Formula; Space group; System; Functional; Remark; E_vac − E_VBM [eV]; expt.
CaO3; Aea2; (010) surface, 9.1 Å film; BEEF-vdW; -; 5.2; -
Pb₃SSe₂; No. 164; (11-20) face, d_slab = 4.3 Å; PBEsol; -; 4.8; -
InGa₂Sb₃; No. 36; (110) face, d_slab = 4.3 Å; HISS+SOC; -; 5.6; -
Ge₃SeTe₂; No. 156; (11-20) face, d_slab = 8.2 Å; PBEsol; -; 4.7; -
YHBrI; No. 160; 2D sheet, 3-layer; HSEsol; doubtful; 6.9; -
ceria (CeO₂); -; (110) face, d_slab = 9.5 Å; HSE06; -; 5.6; CeO2 (Fm-3m): ionisation energy 8.1 eV (film, (100) face, photoelectron spectroscopy)
ordered Hg₀.₆Zn₀.₄Te; No. 160; (11-20) face, d_slab = 9.0 Å; HSE06; -; 5.5; -
HfTe; No. 187; (11-20) face, d_slab = 7.4 Å; r²SCAN+SOC; -; 3.7; -
CaAl2O4; P21/m; (010) surface, 5.7 Å film; LDA; -; 5.7; -
RbNiBr₃; No. 194; (11-20) face, d_slab = 14.5 Å; r²SCAN; not the ground state; 6.1; -
SrPtWO6; P312; (11-20) surface, 10.5 Å film; SCAN+rVV10; doubtful: a missing or small moment may come from starting with too little spin, or none; 6.0; -
Na₄GaI₅; No. 12; (110) face, d_slab = 8.6 Å; vdW-DF2; -; 5.5; -
KAuCl₂; No. 12; (100) face, d_slab = 12.2 Å; r²SCAN; -; 6.5; -
Sr2HfS4; Pbam; (100) surface, 14.6 Å film; HSE12s+SOC; -; 5.8; -
ScSiSe3; R-3; sheet, 4 layers; r²SCAN; -; 6.4; -
Rb₂Cd₂OSe₂; No. 12; (010) face, d_slab = 4.3 Å; r²SCAN+D4; -; 3.1; -